When W<sub>2</sub>Ru<sub>3</sub>Ir<sub>3</sub> in Amm2 is calculated with GGA-PBEsol, the average volume per atom is 14.1 Å3/atom.
We ran MS1 on LaPdGe in P6<sub>3</sub>/mmc and found that its DOS near E<sub>F</sub> (about ±0.2 eV) is 0.956 states/eV per atom.
When Ca<sub>2</sub>Pd<sub>3</sub>Zn in R-3m is calculated with GGA-PBEsol, the lowest Γ-point phonon frequency excluding acoustic modes (imaginary reported as negative) is 77.42 cm⁻¹, the ab-plane electron-phonon resistivity at 300 K is 12.27 micro-ohm cm, the phonon-limited resistivity along the c axis at 300 K is 6.558 micro-ohm cm, the electron-phonon coupling constant λ is 0.158 and the electron mean free path at 300 K is 20.09 nm.
When SnP<sub>3</sub> in Pmm2 is calculated with GGA-PBEsol, the average volume per atom is 18.7 Å3/atom. When SnP3 (R-3m) is measured, the volume is 20.65 Å³/atom (diffraction).